Computed values

According to GGA-PBE, Co4NiSi10 [C2/m, #12] (remark: without LO-TO splitting) has a highest Γ-point phonon frequency of 385 cm^-1.
At the MACE-MPA-0 (machine-learned potential) level, cobalt aluminide [R-3m, #166] (-1% biaxial strain in the (0001) plane) shows a strain energy of 2.372 meV/atom and an avg. in-plane stress (+ = tension) of -3.215 GPa.
According to GFN1-xTB (tight binding), InGaAlAs3 [P3m1, #156] (-0.75% uniaxial strain along [11-20]) (remark: without LO-TO splitting) has a highest Γ-point phonon frequency of 327 cm^-1.
At the GGA-PBEsol level, BaPbHf2O6 [Pmm2, #25] (+1.6% uniaxial strain along [001]) shows a lowest q = 0 optical phonon frequency ν_opt (minus sign if imaginary) of 37.56 cm^-1, a relative permittivity εr (electronic contribution, averaged over directions) of 5.297 and a direction-averaged n(0) of 2.301.
At the PET-OMat-S (machine-learned potential) level, L10 NiCu [P4/mmm] shows a lowest q = 0 optical phonon frequency ν_opt (minus sign if imaginary) of 198.4 cm^-1.
At the GW (G₀W₀@PBE) level, AsSbSTe2 [R3m] shows a theoretical band gap of 0.43 eV.
In the lab, PbTe (Fm-3m) shows a volume of 33.61 Å³/atom (298 K, diffraction). At the GGA-PBE level, rock-salt lead telluride shows an average volume per atom of 35.4 Å3/atom.
Experiment gives Na2SO4 (Fddd) a refractive index of 1.477 (thenardite, at 589 nm). According to PBE+D3(BJ), sodium sulfate-V has a lowest q = 0 optical phonon frequency ν_opt (minus sign if imaginary) of 84.98 cm^-1, a relative permittivity εr (electronic contribution, averaged over directions) of 2.261 and a direction-averaged n(0) of 1.504.